Calculated properties

Mn3GeC in Cmcm by r2SCAN → maximum magnetic moment on an individual atom 2.78 Bohr magnetons, volume magnetization μ_0M 0.00 T, magnitude of the spin polarisation P at the Fermi energy 0.00 %, energy of the lowest non-ferromagnetic order relative to the ferromagnetic state -21.6 meV per magnetic atom
FePd2Al3 in P-3m1 by r2SCAN → maximum magnetic moment on an individual atom 2.04 Bohr magnetons, volume magnetization μ_0M 0.00 T, magnitude of the spin polarisation P at the Fermi energy 0.00 %, energy of the lowest non-ferromagnetic order relative to the ferromagnetic state -58 meV per magnetic atom
SrTiO2 in P4/nmm by r²SCAN+U → maximum magnetic moment on an individual atom 0.86 Bohr magnetons, volume magnetization μ_0M 0.00 T, magnitude of the spin polarisation P at the Fermi energy 0.00 %, energy of the lowest non-ferromagnetic order relative to the ferromagnetic state -102 meV per magnetic atom
Mn2Co4Ga in Immm by r2SCAN → maximum magnetic moment on an individual atom 3.20 Bohr magnetons, volume magnetization μ_0M 1.65 T, magnitude of the spin polarisation P at the Fermi energy 15 %, energy of the lowest non-ferromagnetic order relative to the ferromagnetic state 15 meV per magnetic atom
Y6Mn3Ni7Ga2 in C2/m by r2SCAN → maximum magnetic moment on an individual atom 3.48 Bohr magnetons, volume magnetization μ_0M 0.00 T, magnitude of the spin polarisation P at the Fermi energy 0.00 %, energy of the lowest non-ferromagnetic order relative to the ferromagnetic state -129 meV per magnetic atom
MnScCr2Te6 in P-31m by r²SCANh (remark: the magnetic order is undecided) → maximum magnetic moment on an individual atom 4.46 Bohr magnetons, volume magnetization μ_0M 0.45 T, energy of the lowest non-ferromagnetic order relative to the ferromagnetic state 34 meV per magnetic atom
CaTiVCoCu in P-3m1 by r2SCAN (remark: the magnetic order is undecided) → maximum magnetic moment on an individual atom 1.42 Bohr magnetons, volume magnetization μ_0M 0.00 T, magnitude of the spin polarisation P at the Fermi energy 0.00 %
YAu3O6 in P-1 by r2SCAN (remark: the magnetic order is undecided) → maximum magnetic moment on an individual atom 0.37 Bohr magnetons, volume magnetization μ_0M 0.04 T, magnitude of the spin polarisation P at the Fermi energy 53 %, energy of the lowest non-ferromagnetic order relative to the ferromagnetic state 0.0 meV per magnetic atom
Mn2Ag in I4/mmm by r2SCAN → maximum magnetic moment on an individual atom 3.98 Bohr magnetons, volume magnetization μ_0M 0.00 T, magnitude of the spin polarisation P at the Fermi energy 0.00 %, energy of the lowest non-ferromagnetic order relative to the ferromagnetic state -269 meV per magnetic atom
LiMnAs in P4/nmm by r²SCANh → maximum magnetic moment on an individual atom 4.07 Bohr magnetons, volume magnetization μ_0M 0.00 T; vs expt.: ordered moment 3.72 μB (for Mn, at 1.6 K, by neutron diffraction, on a powder)
Cu3MgGe4O12 in Pmma by r²SCAN+U → maximum magnetic moment on an individual atom 0.73 Bohr magnetons, volume magnetization μ_0M 0.00 T, energy of the lowest non-ferromagnetic order relative to the ferromagnetic state -14 meV per magnetic atom
Ir2MnSn in Cmmm by r2SCAN → maximum magnetic moment on an individual atom 3.94 Bohr magnetons, volume magnetization μ_0M 0.00 T, magnitude of the spin polarisation P at the Fermi energy 0.00 %, energy of the lowest non-ferromagnetic order relative to the ferromagnetic state -112 meV per magnetic atom
Li2MgNiO4 in I4/mmm by r2SCAN → maximum magnetic moment on an individual atom 0.85 Bohr magnetons, volume magnetization μ_0M 0.00 T, magnitude of the spin polarisation P at the Fermi energy 0.00 %, energy of the lowest non-ferromagnetic order relative to the ferromagnetic state -16.7 meV per magnetic atom
Sc2MnAlBi in P6_3/mmc by r²SCAN+rVV10 → maximum magnetic moment on an individual atom 3.62 Bohr magnetons, volume magnetization μ_0M 0.00 T, magnitude of the spin polarisation P at the Fermi energy 0.00 %, energy of the lowest non-ferromagnetic order relative to the ferromagnetic state -90 meV per magnetic atom
V2FeIr in P4/nmm by r2SCAN (remark: the magnetic order is undecided) → maximum magnetic moment on an individual atom 2.83 Bohr magnetons, volume magnetization μ_0M 0.00 T, magnitude of the spin polarisation P at the Fermi energy 0.00 %
Ni4Pd11ZnSe2 in P4/mmm by r2SCAN (remark: the magnetic order is undecided) → maximum magnetic moment on an individual atom 1.16 Bohr magnetons, volume magnetization μ_0M 0.21 T
FeCrTe5 in P2_1/c by r²SCAN+rVV10 → maximum magnetic moment on an individual atom 3.08 Bohr magnetons, volume magnetization μ_0M 0.00 T, energy of the lowest non-ferromagnetic order relative to the ferromagnetic state -28 meV per magnetic atom
Co3Pd2O7 in P3 by r2SCAN → maximum magnetic moment on an individual atom 2.53 Bohr magnetons, volume magnetization μ_0M 0.11 T, magnitude of the spin polarisation P at the Fermi energy 56 %, energy of the lowest non-ferromagnetic order relative to the ferromagnetic state 4 meV per magnetic atom
Cu2SiO3(SeO3) in C2 by r²SCAN+rVV10 (remark: the magnetic order is undecided) → maximum magnetic moment on an individual atom 0.68 Bohr magnetons, volume magnetization μ_0M 0.20 T, energy of the lowest non-ferromagnetic order relative to the ferromagnetic state 0.0 meV per magnetic atom
Ni2Pt3 in Immm by r2SCAN → maximum magnetic moment on an individual atom 0.99 Bohr magnetons, volume magnetization μ_0M 0.50 T, magnitude of the spin polarisation P at the Fermi energy 58 %, energy of the lowest non-ferromagnetic order relative to the ferromagnetic state 24 meV per magnetic atom
BiNi2AlO6 in C2 by r²SCAN+U+rVV10 → maximum magnetic moment on an individual atom 1.64 Bohr magnetons, volume magnetization μ_0M 0.00 T, energy of the lowest non-ferromagnetic order relative to the ferromagnetic state -2 meV per magnetic atom
Cu5FeRh6O13 in Pmn2_1 by r²SCAN+U → maximum magnetic moment on an individual atom 3.66 Bohr magnetons, volume magnetization μ_0M 0.00 T, energy of the lowest non-ferromagnetic order relative to the ferromagnetic state -205 meV per magnetic atom
FeScAlCrTe6 in Cm by r²SCAN+rVV10 → maximum magnetic moment on an individual atom 3.31 Bohr magnetons, volume magnetization μ_0M 0.11 T, magnitude of the spin polarisation P at the Fermi energy 8 %, energy of the lowest non-ferromagnetic order relative to the ferromagnetic state -74 meV per magnetic atom
La5Cr5O14 in C2 by r²SCAN+U → maximum magnetic moment on an individual atom 2.63 Bohr magnetons, volume magnetization μ_0M 0.00 T, energy of the lowest non-ferromagnetic order relative to the ferromagnetic state -133 meV per magnetic atom
MnWO4 in Cm by BEEF-vdW → maximum magnetic moment on an individual atom 3.95 Bohr magnetons, volume magnetization μ_0M 0.00 T, energy of the lowest non-ferromagnetic order relative to the ferromagnetic state -34 meV per magnetic atom; vs expt.: MnWO4 (P2/c): ordered moment 4.42 μB (for Mn)
Na2MgMn2P2F2 in P-3m1 by r2SCAN → maximum magnetic moment on an individual atom 3.86 Bohr magnetons, volume magnetization μ_0M 0.00 T, energy of the lowest non-ferromagnetic order relative to the ferromagnetic state -241 meV per magnetic atom
Y2BiNiO6 in P1 by r²SCAN+U+rVV10 (remark: the magnetic order is undecided) → maximum magnetic moment on an individual atom 1.69 Bohr magnetons, energy of the lowest non-ferromagnetic order relative to the ferromagnetic state 0.0 meV per magnetic atom
BaNiC in P-3m1 by r2SCAN (remark: the magnetic order is undecided) → maximum magnetic moment on an individual atom 0.90 Bohr magnetons, volume magnetization μ_0M 0.03 T, magnitude of the spin polarisation P at the Fermi energy 28 %
InAlNbTe5 in P-1 by r²SCAN+rVV10 (remark: the magnetic order is undecided) → maximum magnetic moment on an individual atom 0.64 Bohr magnetons, volume magnetization μ_0M 0.04 T, magnitude of the spin polarisation P at the Fermi energy 40 %, energy of the lowest non-ferromagnetic order relative to the ferromagnetic state 0.0 meV per magnetic atom
LiMn2O4 in Pnma by r²SCAN+U → maximum magnetic moment on an individual atom 3.31 Bohr magnetons, volume magnetization μ_0M 1.22 T, energy of the lowest non-ferromagnetic order relative to the ferromagnetic state 3 meV per magnetic atom
Sc2WFeOs4B2 in P4/mbm by r2SCAN (remark: the magnetic order is undecided) → maximum magnetic moment on an individual atom 2.11 Bohr magnetons, volume magnetization μ_0M 0.00 T, magnitude of the spin polarisation P at the Fermi energy 0.00 %, energy of the lowest non-ferromagnetic order relative to the ferromagnetic state -1 meV per magnetic atom
CaIrO3F in Pca2_1 by r2SCAN → maximum magnetic moment on an individual atom 0.57 Bohr magnetons, volume magnetization μ_0M 0.00 T